At the DFT (LDA) level, C2N2O6S2 (C2/c) (at 6 GPa) shows a calculated direct gap Eg,dir of 3.616 eV.

According to PBEsol+D3(BJ), monoclinic C₂H₄N₂O₂ (No. 14) (external pressure of 6 GPa) has a calculated direct gap Eg,dir of 3.303 eV.

At the DFT-HSE06 level, orthorhombic AgGaSnSe₄ (No. 74) (remark: doubtful) shows a calculated direct gap Eg,dir of 0.770 eV.

At the GW (G0W0@HSE06) level, tetragonal CdPb₄S₅ (No. 139) (ε_[100] = +2%, uniaxial) shows a calculated direct gap Eg,dir of 1.401 eV.

According to B1WC, monoclinic Cd₅HgS₃TeSe₂ (No. 8) (-2.4% (001) biaxial strain) has a calculated direct gap Eg,dir of 0.921 eV.

According to rSCAN, SiO2 (Fd-3m) has a calculated direct gap Eg,dir of 5.993 eV. When SiO2 (P42/mnm) is measured, the optical gap is 8.75 eV (single crystal, 290 K, optical absorption threshold).

At the DFT-HSE06 level, trigonal PbSn₂Te₃ (No. 164) shows a calculated direct gap Eg,dir of 0.524 eV.

At the HSE06+D3 level, triclinic C₃Se₈ (No. 2) shows a calculated direct gap Eg,dir of 2.156 eV.

At the DFT-r2SCAN level, rocksalt AlN (ε_[001] = +1.5%, uniaxial) shows a calculated direct gap Eg,dir of 6.421 eV. Experiment gives AlN (F-43m) a smallest direct gap of 5.93 eV (film, spectroscopic ellipsometry).

According to PBEsol0, tetragonal Cd₃S₂Se (No. 115) has a calculated direct gap Eg,dir of 2.321 eV.

At the DFT-HSE06 level, monoclinic Li₂SnGeS₄ (No. 8) shows a calculated direct gap Eg,dir of 2.709 eV and a mh* (harmonic average over directions) of 0.736 m0.

According to HSE06+D3(BJ), triclinic C₁₆H₁₄IN₃Se₂ (No. 1) has a calculated direct gap Eg,dir of 3.618 eV.